First-principles data

compound  symmetry  theory  mean atomic volume [Å³ per atom]  expt.
Ti$_{2}$Ta$_{2}$NbC$_{5}$  No. 160  r2SCAN meta-GGA  10.8  -
WO$_{3}$  No. 161  r2SCAN+rVV10  12.9  WO3 (P21/c): volume = 13.22 Å³/atom (diffraction)
Sb$_{3}$O$_{2}$S$_{3}$  No. 139  r2SCAN+rVV10  18.9  -
Ba2CuGa  R3m  r2SCAN+rVV10  37.9  -
TaCuGa  No. 63  r2SCAN meta-GGA  14.2  -
Hf4O  Cmce  r2SCAN meta-GGA  18.2  -
Sb$_{2}$Te$_{3}$  No. 12  r2SCAN+rVV10  33.2  Sb2Te3 (R-3m): volume = 31.24 Å³/atom (diffraction)
beta-Ge$_{3}$N$_{4}$  -  r2SCAN meta-GGA  12.4  -
Ag$_{2}$Ga  No. 189  r2SCAN+rVV10  16.5  -
La$_{3}$Bi$_{2}$Se  No. 164  r2SCAN+rVV10  33.5  -
Ni3Sn-type La3Al  P63/mmc  r2SCAN meta-GGA  30.9  -
Pd$_{3}$Au$_{2}$Bi  No. 164  r2SCAN meta-GGA  17.5  -
Sc2CuAl3  R-3m  DFT (PBEsol)  16.8  -
Ta$_{4}$Mo$_{3}$Ir  No. 47  r2SCAN meta-GGA  16.5  -
Hf$_{5}$BN$_{4}$  No. 87  r2SCAN+rVV10  11.9  -
Y$_{2}$MgO  No. 166  r2SCAN meta-GGA  21.4  -
LaPt$_{5}$Sn$_{3}$  No. 63  r2SCAN meta-GGA  21.1  -
O3-NaScO$_{2}$  No. 166  r2SCAN meta-GGA  11.6  volume = 11.77 Å³/atom (diffraction)
AgCd2InSe4  I-42m  r2SCAN+rVV10  28.0  -
InGeS$_{3}$  No. 162  r2SCAN+rVV10  22.5  -
Ca$_{16}$N$_{8}$IF$_{7}$  No. 2  HSE06 hybrid DFT  16.8  -
MnFe$_{64}$Si$_{63}$  No. 221  r2SCAN meta-GGA  10.2  -
Ti$_{3}$TaC$_{2}$  No. 166  r2SCAN+rVV10  13.3  -
NdPtGa$_{3}$  No. 119  r2SCAN+rVV10  18.7  -